First-principles data

rev-vdW-DF2 run on Hf5Si (R32), on the lattice of Ti5Si finished: density of states within about 0.2 eV of the Fermi level = 0.659 states/eV per atom
HSE06 run on c-boron nitride, shear strain of +1.5% between the [110] and [001] directions finished: theoretical smallest direct gap = 10.38 eV, energy relative to the unstrained cell = 1.965 meV/atom, shear stress = 7.217 GPa [observed: BN (hexagonal (layered), P63/mmc): smallest direct gap 6.42 eV (film, 300 K, photocurrent excitation spectroscopy)]
rVV10 run on cadmium sulphide (C2) finished: volume = 22.5 Å³ per atom [observed: CdS (F-43m): volume 24.81 Å³/atom (diffraction)]
PBEsol run on CsRb2BiF6 (R3), ε_biax = -1% in the (0001) plane (remark: without LO-TO splitting) finished: top optical phonon = 418 cm⁻¹